Calculated properties

Q: What does optB88-vdW give for In2AlGa3N6 (space group P1, no. 1)?
A: The calculated bandgap energy is 1.16 eV.

Task: estimate the r²SCAN result for L12 NbRu3 (remark: without LO-TO splitting).
Answer: highest-frequency Γ mode without LO–TO splitting 201 cm-1

Task: estimate the LDA result for LiTlO (space group R-3m, no. 166).
Answer: c33 62.77 GPa, c44 20.56 GPa and polycrystalline Poisson's ratio ν (Hill average) 0.262

Q: What does HSE06+D3(BJ) give for LuHI (space group R-3m, no. 166)?
A: The calculated bandgap energy is 0.00 eV.

Task: estimate the PBEsol result for Li2CdSiSeTe3 (space group Cm).
Answer: arithmetic mean of the Voigt and Reuss shear moduli 11.66 GPa, polycrystalline Young's modulus (Hill) 31.11 GPa, polycrystalline Poisson's ratio ν (Hill average) 0.334, longitudinal sound velocity vl (polycrystalline) 3.193 km/s and polycrystalline transverse sound velocity 1.595 km/s

Q: What does PBEsol give for CdMgZnS3 (space group Cc)?
A: The volume per atom is 22.0 Å^3/atom.

Q: What does AM05 give for Ti6CuTe2 (space group P-62m)?
A: The calculated bandgap energy is 0.00 eV.

Task: estimate the RPA@r2SCAN result for ordered WS1.5Se0.5 (space group P3m1, no. 156) (remark: doubtful: it includes the strain energy of another functional's geometry).
Answer: formation energy from the elements -0.90 eV/atom

Q: What does HSE06 give for Ga2AlBAs4 (space group P3m1, no. 156)?
A: The c13 is 35.72 GPa, the c33 is 203.8 GPa, the c44 is 43.25 GPa, the polycrystalline Poisson's ratio ν (Hill average) is 0.238, the Vickers hardness predicted by an empirical model is 7.833 GPa and the longitudinal sound velocity vl (polycrystalline) is 5.598 km/s.

Q: What does PBEsol give for ordered Ba0.75Ca0.25Te (space group Cmmm, no. 65) (ε_biax = +2% in the (001) plane)?
A: The strain energy Es is 5.853 meV atom⁻¹ and the ⟨σ∥⟩ (tension positive) is 1.164 GPa.

Task: estimate the rVV10 result for Bi3AsSe6 (space group R3m).
Answer: volume per atom 28.4 Å^3/atom

Q: What does r²SCAN give for A15 Mo3Sn (ε_biax = +1.6% in the (110) plane)?
A: The density is 10.03 g/cm^3, the mean NN distance is 2.627 Å, the smallest first-neighbour distance of tin is 2.829 Å, the largest Sn–ligand distance in the first coordination shell is 2.884 Å and the ε⊥ (normal to the (110) plane) is -1.286 %.

Q: What does LDA give for MnPtAg (space group I4mm, no. 107)?
A: The near-Fermi-level density of states (DOS, window half-width ≈ 0.2 eV) is 0.631 states/eV per atom, the mean Fermi velocity ⟨vF⟩ is 3.759 10⁵ m/s, the degree of spin polarisation around EF is 8.40 % and the max. atomic spin moment ms is 3.425 Bohr magnetons.

Q: What does r²SCAN give for ZrVMo (space group P3m1, no. 156)?
A: The ρ(300 K) is 33.7 μΩ·cm.

Q: What does r2SCAN+D3(BJ) give for GaSeI (space group C2/m, no. 12) (lattice fixed to that of AlSeI) (remark: without LO-TO splitting)?
A: The highest-frequency Γ mode without LO–TO splitting is 285 cm-1.

Q: What does LDA give for β-lead dioxide (ε_biax = +1.5% in the (110) plane)?
A: The strain energy Es is 7.080 meV atom⁻¹ and the ⟨σ∥⟩ (tension positive) is 5.574 GPa.

Task: estimate the r2SCAN+SOC result for Sc4Ir2Pt (space group R-3m, no. 166).
Answer: near-Fermi-level density of states (DOS, window half-width ≈ 0.2 eV) 0.540 states/eV per atom

Task: estimate the PET-OMat-S (machine-learned potential) result for Y3AsTe2 (space group P-3m1, no. 164) (ε_biax = +1.5% in the (0001) plane).
Answer: strain energy Es 2.403 meV atom⁻¹ and ⟨σ∥⟩ (tension positive) 0.964 GPa

Q: What does HSE06 give for Ta7NbPt2 (space group Amm2)?
A: The near-Fermi-level density of states (DOS, window half-width ≈ 0.4 eV) is 0.775 states/eV per atom and the formation energy referenced to the Fmmm phases of Nb4Pt and Ta4Pt is 0.935 meV atom⁻¹.

Q: What does vdW-DF3-opt1 give for CuC2N3 (space group Cmcm) (remark: doubtful: it relaxed to a cell whose proportions differ from the given one's by over 8%)?
A: The calculated minimum direct energy gap is 2.156 eV.

Task: estimate the rMS-RPBEl result for rock-salt gallium telluride (-2% [111] uniaxial strain).
Answer: calculated bandgap energy 0.00 eV
As measured, unstrained GaTe (monoclinic, C2/m) has a band gap of 1.8 eV (direct).

Q: What does HSE03 give for Ga5N2PAs2 (space group R3m, no. 160)?
A: The calculated bandgap energy is 0.00 eV.

Task: estimate the r²SCAN result for ordered Ga0.4Al0.6N (space group R3m, no. 160) (ε_biax = -2.4% in the (0001) plane).
Answer: cell length a 3.052 Å, cell parameter along the c axis 38.67 Å, density 4.637 g/cm^3, mean NN distance 1.879 Å, smallest first-neighbour distance of nitrogen 1.870 Å and largest N–ligand distance in the first coordination shell 1.952 Å

Task: estimate the PBEsol result for KCsLi2S2 (space group P4mm).
Answer: directional harmonic mean hole mass ⟨1/mh*⟩⁻¹ 1.048 m0, arithmetic mean of the Voigt and Reuss shear moduli 13.51 GPa, polycrystalline Young's modulus (Hill) 33.64 GPa, c11 52.74 GPa and c12 8.76 GPa

Q: What does N12-SX give for Ca3Mg3In2 (space group P-62m, no. 189) (remark: doubtful)?
A: The near-Fermi-level density of states (DOS, window half-width ≈ 0.2 eV) is 0.393 states/eV per atom.

Task: estimate the r²SCAN result for Cd2HgZnTe4 (space group P3m1, no. 156) (sheared by +4.5% between the [0001] and [11-20] axes).
Answer: softest optical mode frequency at q = 0 (negative if unstable) 19.04 cm-1

Q: What does PBEsol give for Al3PAs2 (space group P3m1, no. 156) (ε_biax = +2.4% in the (0001) plane)?
A: The volume per atom is 22.8 Å^3/atom.

Task: estimate the PBEsol result for Mo3Ir (space group Pm-3n, no. 223) (-1% [111] uniaxial strain).
Answer: volume per atom 15.0 Å^3/atom

Task: estimate the r2SCAN-L result for ScZn3 (space group Pm-3m, no. 221).
Answer: calculated bandgap energy 0.00 eV

Q: What does r²SCAN give for β-silicon nitride (space group P6_3/m, no. 176) (+1% [0001] uniaxial strain)?
A: The softest optical mode frequency at q = 0 (negative if unstable) is 183.0 cm-1, the lattice thermal conductivity (κxx + κyy + κzz)/3 at room temperature is 196.4 W/(m·K), the lattice thermal conductivity κ⊥ (normal to c) at room temperature is 135.3 W/(m·K), the lattice thermal conductivity parallel to c (300 K) is 318.6 W/(m·K) and the orientation-averaged phonon thermal conductivity at room temperature for isotopically pure material is 206.8 W/(m·K).
In experiments on unstrained Si3N4 (P63/m), the thermal conductivity is 69 W/(m K) (in the basal plane, 300 K). In experiments on unstrained Si3N4 (β, P63/m), the thermal conductivity is 0.3 W/(cm K) (ceramic, 298 K, hot-pressed) and the thermal conductivity is 180 W/(m K) (single crystal, along c, single grain within a sintered ceramic, thermoreflectance microscopy).

Task: estimate the HSE06+D3(BJ) result for NbMo3Se7Te (space group P3m1, no. 156) (P = 4.5 GPa).
Answer: calculated bandgap energy 0.00 eV

Task: estimate the HSE06 result for Ca2GeAl (space group Cmcm, no. 63).
Answer: volume per atom 24.1 Å^3/atom